Simulation summary

Task: estimate the r²SCAN+U result for BaEu2NiO5 (Immm).
Answer: volume 14.2 Å³ per atom
When BaEu2NiO5 (Immm) is measured, the volume is 14.24 Å³/atom (diffraction).

Q: What does r2SCAN meta-GGA give for KTlTeO3 (P-3)?
A: The volume is 20.8 Å³ per atom.

Task: estimate the r2SCAN meta-GGA result for Ge2 In1 Y1 (P4/mmm, No. 123).
Answer: volume 21.4 Å³ per atom

Q: What does r2SCAN meta-GGA give for Cl2 Cs1 Na1 O6 (C2/c, No. 15)?
A: The volume is 19.0 Å³ per atom.

Task: estimate the r²SCAN+rVV10 result for NaNpCl6 (C2/m).
Answer: volume 28.2 Å³ per atom

Q: What does r2SCAN meta-GGA give for Ba3Ca12Mg (P4/mmm)?
A: The volume is 45.3 Å³ per atom.

Q: What does r2SCAN meta-GGA give for Ag8 In3 Sr1 (R3m, No. 160)?
A: The volume is 20.8 Å³ per atom.

Q: What does r2SCAN meta-GGA give for Ag1 Al1 Ge1 O4 (I-4, No. 82)?
A: The volume is 14.3 Å³ per atom.